Task: estimate the MACE-MPA-0 (machine-learned potential) result for Co₄Mo₃ [I4/mmm].
Answer: heat of formation 0.14 eV atom⁻¹

Task: estimate the optB86b-vdW result for BrI₃K₂ [C2/m].
Answer: calculated band gap Eg 1.83 eV

Task: estimate the TM result for N₃Ti₂Y [I4/mmm] (+1% biaxial strain in the (001) plane).
Answer: energy relative to the unstrained structure 3.209 meV/atom and average of the two in-plane principal stresses (tension taken as positive) 4.905 GPa

Task: estimate the PBEsol result for AgLi₈ [I4/mmm].
Answer: N(E) within ~0.2 eV of EF 0.460 states/eV per atom

Task: estimate the LDA result for CdNi₃ [I4/mmm] (on the lattice of Ni3Zn).
Answer: net magnetization 0.17 μB/atom

Q: What does r2SCAN give for CdHgSTe [R3m] (-1% biaxial strain in the (0001) plane)?
A: The average volume per atom is 30.2 Å3/atom.

Task: estimate the vdW-DF result for MnTiW₂ [P4/nmm] (+2.4% biaxial strain in the (001) plane, other dimensions held).
Answer: calculated band gap Eg 0.00 eV

Q: What does EAM (force field) give for Al₂NiPt [Pm3̄m]?
A: The ω_max(Γ) of the simulation cell is 321.7 cm^-1 and the relative energy E_rel (reference: Fm3̄m ordering) is -4.132 meV/atom.

In experiments on AgGaTe2 (I-42d), the volume is 29.51 Å³/atom (diffraction).
Task: estimate the AM05 result for chalcopyrite AgGaTe₂.
Answer: average volume per atom 30.1 Å3/atom

Task: estimate the B1WC result for AlGaS₂Se [Cmc2₁].
Answer: E_onset (α = 10 μm⁻¹) 4.187 eV, R at 589 nm 19.47 %, refractive index at a wavelength of 589 nm 2.579, extinction coefficient k at 589 nm 0.000, refractive index at a wavelength of 193 nm 2.965 and extinction coefficient k at 193 nm 1.579

Task: estimate the PBEsol result for K3Ag2AuAs2 [P2/c].
Answer: electron band mass 0.22 m_0

Q: What does r²SCAN+D3(BJ) give for AsCl₅ [P6₃/mmc]?
A: The average volume per atom is 27.6 Å3/atom.